## intermetallic Li$_{2}$AuGa [F-43m]
AM05 results
remark: doubtful: it includes the strain energy of another functional's geometry
ΔH$_{f}$: -0.5 eV per atom

## Be$_{2}$SiGeAs$_{4}$ [I-4], neutral Va$_\text{As}$ defect, calculated in a cell of 32 atoms
HSE results
remark: doubtful
total spin magnetic moment of the cell: 0.972 μ_B

## orthorhombic NiGe(100) slab, 10.8 Å thick layer
GGA-PBEsol results
remark: doubtful: it includes the strain energy of another functional's geometry
surface energy σ: 2.0 J/m2

## rock salt LiCl [Fm-3m]
r²SCAN results
average volume per atom: 17 A^3/atom
measured: volume 17.00 Å³/atom (diffraction)

## intermetallic ReRu(10-10) slab [P-3m1], 9.5 Å thick layer
LDA results
remark: doubtful: it includes the strain energy of another functional's geometry
surface energy σ: 3.4 J/m2

## ordered AlP$_{0.5}$As$_{0.5}$ [R3m], neutral Va$_\text{P}$ defect, pure-element reservoirs, 28-atom supercell
PET-OMat-S+D3(BJ) (machine-learned potential) results
defect formation enthalpy ΔH$_{f}$: 4.0 eV

## lithium rhenium oxide Li$_{5}$ReO$_{6}$ [C2/m]
SevenNet-0 (machine-learned potential) results
ΔH$_{f}$: -2.0 eV per atom

## fcc Au(111) slab, 9.4 Å thick layer
GGA-PBEsol results
work function φ: 5.3 eV
measured: work function 5.31 eV ((111) face)

## CaC2-I [I4/mmm], (110) surface, 16.2 Å film
r²SCAN results
average nearest-neighbor distance: 1.695 angstrom
film thickness (nucleus to nucleus): 13.76 angstrom
minimum distance between any two atoms: 1.254 angstrom

## ordered Mg$_{0.4}$Zn$_{0.6}$O [Imm2]
GGA-PBEsol results
length of lattice vector a: 3.233 angstrom
b-axis length: 16.09 angstrom
cell length c: 4.561 angstrom

## B2 CoTi [Pm-3m], (110) surface, 6.3 Å film
GGA-PBE results
magnetic moment: 0.0 Bohr magnetons per atom

## scandium indium aluminum nitride ScIn$_{2}$Al$_{3}$N$_{6}$ [P3m1], neutral Va$_\text{Al}$ defect (site 1 of 3), pure-element reservoirs, 36-atom supercell
GGA-PBEsol results
defect formation enthalpy ΔH$_{f}$: 8.9 eV